Simulation summary

With r2SCAN+SOC, we obtain for hexagonal YZn2Al (space group P63/mmc) a volume per atom of 18.9 Å^3/atom.
Calculations on monoclinic C7H5ClO2 (space group P21) with PET-MAD-S 1.6+D3(BJ) (machine-learned potential) yield a volume per atom of 10.4 Å^3/atom. As measured, it has a volume of 11.10 Å³/atom (298 K, diffraction).
With N12, we obtain for monoclinic ordered SnSe0.25S0.75 (space group Pm) a volume per atom of 24.7 Å^3/atom.
Calculations on rhombohedral CS14 (space group R-3m) (biaxial ε_∥ = +3%, (0001) plane) with HSE06+D3 yield a volume per atom of 29.1 Å^3/atom. In the lab, unstrained CS14 (R-3m) shows a volume of 25.30 Å³/atom (diffraction).